First-principles data

With rev-vdW-DF2, we obtain for Sn₆C₅Ge [P3m1] (remark: doubtful) a DOS near E_F (about ±0.4 eV) of 0.196 states/eV per atom. With DFT-PBEsol, we obtain for zeta-MnZn₁₃ a DOS near E_F (about ±0.4 eV) of 0.303 states/eV per atom, a spin polarization near the Fermi level of -14.04 % and a largest local magnetic moment (spin contribution) of 1.569 μB. With PW91, we obtain for Hf₅Nb₃C₈ [P4mm] a DOS near E_F (about ±0.4 eV) of 0.255 states/eV per atom. Calculations on Ti₁₂BCSi₄ [P6̄2m] (+1.6% biaxial strain in the (0001) plane, other dimensions held) with DFT-PBE yield a DOS near E_F (about ±0.4 eV) of 0.645 states/eV per atom, an E_strained − E_unstrained of 8.342 meV atom⁻¹ and an average of the two in-plane principal stresses (tension taken as positive) of 5.615 GPa. With DFT-PBE, we obtain for MnOsPtGa [R3m] (+4.5% uniaxial strain along [0001], other dimensions held) a DOS near E_F (about ±0.4 eV) of 0.610 states/eV per atom, a largest local magnetic moment (spin contribution) of 3.510 μB, an E_strained − E_unstrained of 27.46 meV atom⁻¹ and an axial stress under uniaxial loading (tensile positive) of 12.83 GPa. Calculations on ordered Ta₀.₅Nb₀.₅N [P3m1] (+1% uniaxial strain along [11-20]) with AM05 yield a DOS near E_F (about ±0.4 eV) of 0.196 states/eV per atom. Calculations on Nb₃Ru₈Al [R3m] with DFT-PBEsol yield a DOS near E_F (about ±0.4 eV) of 1.102 states/eV per atom. Calculations on Na₂PF [P3] (+1.5% uniaxial strain along [0001], other dimensions held) with DFT-PBEsol yield a DOS near E_F (about ±0.4 eV) of 0.390 states/eV per atom, an E_strained − E_unstrained of 0.592 meV atom⁻¹ and an axial stress under uniaxial loading (tensile positive) of 0.877 GPa. With rev-vdW-DF2, we obtain for V2S3Te [P3m1] a DOS near E_F (about ±0.4 eV) of 0.638 states/eV per atom, a spin polarization near the Fermi level of -23.06 % and a largest local magnetic moment (spin contribution) of 0.753 μB. Calculations on TaW₃Si₈ [C2/m] (+2% uniaxial strain along [100]) with DFT-PBE yield a DOS near E_F (about ±0.4 eV) of 0.222 states/eV per atom, an E_strained − E_unstrained of 7.375 meV atom⁻¹ and an axial stress under uniaxial loading (tensile positive) of 8.389 GPa. With DFT-PBE, we obtain for W6C5 [C2/m] (+1% uniaxial strain along [100]) a DOS near E_F (about ±0.4 eV) of 0.353 states/eV per atom, an E_strained − E_unstrained of 1.705 meV atom⁻¹ and an axial stress under uniaxial loading (tensile positive) of 4.721 GPa. Calculations on ordered Hf₁.₅Ti₀.₅NbN₃ [P3̄m1] (+1.5% biaxial strain in the (0001) plane) with DFT-PBEsol yield a DOS near E_F (about ±0.4 eV) of 0.364 states/eV per atom, an E_strained − E_unstrained of 7.170 meV atom⁻¹ and an average of the two in-plane principal stresses (tension taken as positive) of 7.127 GPa. With rSCAN, we obtain for TiTaC [Imma] a DOS near E_F (about ±0.4 eV) of 0.570 states/eV per atom. Calculations on MnB₂ [P6/mmm] (at 10 GPa) with DFT-PBEsol yield a DOS near E_F (about ±0.4 eV) of 0.277 states/eV per atom and a largest local magnetic moment (spin contribution) of 2.056 μB. Experiment gives MnB2 (P6/mmm) at ambient pressure an ordered moment of 2.6 μB (for Mn, by neutron diffraction). With DFT (LDA), we obtain for ordered GeS₀.₈Se₁.₂ [P3̄m1] a DOS near E_F (about ±0.4 eV) of 0.246 states/eV per atom. With optB88-vdW, we obtain for ordered TiSSe₀.₂₅Te₀.₇₅ [Pm] a DOS near E_F (about ±0.4 eV) of 0.534 states/eV per atom. Calculations on MoGe₂ [Pnma] with DFT-PBE yield a DOS near E_F (about ±0.4 eV) of 0.153 states/eV per atom. With vdW-DF-C09, we obtain for Al₃S₄ [Fd3̄m] (+2.25% shear strain between [001] and [110]) a DOS near E_F (about ±0.4 eV) of 0.233 states/eV per atom, an E_strained − E_unstrained of 0.811 meV atom⁻¹ and a shear stress σ_s of 0.595 GPa. With DFT-r2SCAN, we obtain for ZrHf₄Nb₃N₈ [R3m] (at 10 GPa) a DOS near E_F (about ±0.4 eV) of 0.306 states/eV per atom. With WC, we obtain for MnFe₂Ga [I4/mmm] (+1.5% biaxial strain in the (001) plane) a DOS near E_F (about ±0.4 eV) of 0.842 states/eV per atom and a largest local magnetic moment (spin contribution) of 2.230 μB. With DFT-PBEsol, we obtain for Nb2Mo2Ge3Si5 [Amm2] a DOS near E_F (about ±0.4 eV) of 0.296 states/eV per atom. With DFT-r2SCAN, we obtain for ordered NbAs₀.₃₇₅P₀.₆₂₅ [Cm] (+1% biaxial strain in the (001) plane) (remark: doubtful: the average over energy may be far from the value at the Fermi level itself, and can even change the other way) a DOS near E_F (about ±0.4 eV) of 0.250 states/eV per atom. With DFT-PBE, we obtain for Ir₂RuCuAl₈ [Cmmm] a DOS near E_F (about ±0.4 eV) of 0.420 states/eV per atom. With DFT-r2SCAN, we obtain for V₄FeS₈ [F4̄3m] (remark: doubtful) a DOS near E_F (about ±0.4 eV) of 0.574 states/eV per atom.